Ba2BiTaO6 (space group R-3), neutral interstitial O, supercell of 40 atoms by DD-r²SCANH -> computed widest gap near the Fermi level 4.797 eV, computed gap between filled and empty levels 4.797 eV; vs experimental value: Ba2BiTaO6 (R-3): band gap = 3.2 eV (film, 40 nm, optical absorption)
TlFeF6 (space group R-3), neutral Li at an interstitial site, supercell of 32 atoms by TASK -> computed widest gap near the Fermi level 2.722 eV, computed gap between filled and empty levels 0.000 eV
Ca2AuGa (space group Fm-3m), Cd replacing Ga, 1 out of 8 by r2SCAN -> density of states within about 0.4 eV of the Fermi level 0.538 states/eV per atom
Mg6Ir2Rh, (0001) film, ≈8-Å-thick layer with the outermost Mg substituted by In, indices in the ordered crystal's lattice basis by PBEsol+DMFT -> largest lasting moment of a d shell in the paramagnet 0.039 μB, largest instantaneous moment of a d shell 0.932 μB, mass enhancement of the quasiparticles 1.023
Ca3SiO (space group Pm-3m), neutral interstitial Si, supercell of 40 atoms by AM05 -> computed gap between filled and empty levels 0.000 eV
BaTi4O6 (space group P4/mmm) by PBEsol+DMFT -> largest lasting moment of a d shell in the paramagnet 0.252 μB, largest instantaneous moment of a d shell 1.463 μB
BaSc2S3 (space group P-3m1), (11-20) surface, thickness t = 9.5 Å by optB88-vdW -> work function 2.44 eV
Ga2Al2P3Sb (space group P3m1), Ge replacing Al (next to 3 P and 1 Sb), x_Ge = 12.5% by HSE06 -> computed gap between filled and empty levels 0.000 eV
LaRuSn, (001) film, ≈10-Å-thick layer with the outermost La substituted by Ce, indices in the ordered crystal's lattice basis by PBEsol -> mean distance to the nearest neighbour 2.441 Å, height between the outermost atoms 7.963 Å, distance from a replaced site to the nearest atom of the rest of the film 2.212 Å
Hf2IrPd (space group C2/m) by PBEsol -> volume 17.9 Å³/atom
Nb2RuIr9 (space group P4/mmm), neutral Ru vacancy, pure-element reservoirs, 48-atom supercell by SG4 (remark: doubtful: it includes the strain energy of another functional's geometry) -> defect formation energy 1.65 eV
FeAlO4 (space group I41md), neutral O vacancy (next to 2 Al and 1 Fe), 36-atom cell, from the pure elements by r2SCAN (remark: not the ground state) -> defect formation energy 1.41 eV
Ta2WB2, (100) film, ≈12-Å-thick layer with the outermost Ta substituted by Mo, indices in the ordered crystal's lattice basis by TM -> density of states within about 0.2 eV of the Fermi level 0.432 states/eV per atom
MgB (space group R-3m), (11-20) surface, 7.8 Å film by HSE06 -> work function 3.98 eV
CaLa2Ir (space group R3m), Gd substituting for La (site 1 of 2), 1 in 14 by PBEsol -> lattice constant a 4.149 Å, lattice constant c 28.45 Å, mean distance from the doped site to its 3 nearest neighbours 2.779 Å, change in volume per atom -0.697 %
Rh3Sn (space group I4/mmm), Bi substituting for Sn, 1 in 8 by PBEsol -> substitution energy 1.37 eV
YHf2Zr3N6 (space group C2/m), (100) surface, thickness t = 13.7 Å by HSE06 -> computed band gap 0.00 eV
V5Ni (space group Cmmm), (010) surface, thickness t = 12.0 Å by MACE-MPA-0 (machine-learned potential) -> surface energy 2.79 J/m2
CrCuAl2 (space group P4/mmm), neutral Cr vacancy, supercell of 32 atoms by r2SCAN -> mean outward shift of the defect site's first shell of neighbours -0.040 Å, largest shift of a host atom 0.086 Å
CsVSe2 (space group C2/c), (001) surface, 8.0 Å film by PBEsol -> net moment 0.34 μB/atom
SrCa2NSb (space group P4/mmm) by PBEsol -> bulk modulus 58 GPa
Nb2Ir9Rh (space group P4/mmm), neutral Rh vacancy, supercell of 48 atoms by PBEsol -> density of states within about 0.4 eV of the Fermi level 0.776 states/eV per atom
Cd2SSe (space group I-42d), (110) surface, thickness t = 4.2 Å by r2SCAN -> ionization energy 6.10 eV
SrCuMnSe3 (space group P21/m), neutral Se vacancy (next to 3 Mn), 24-atom cell by PBEsol+DMFT -> largest lasting moment of a d shell in the paramagnet 4.380 μB, largest instantaneous moment of a d shell 4.436 μB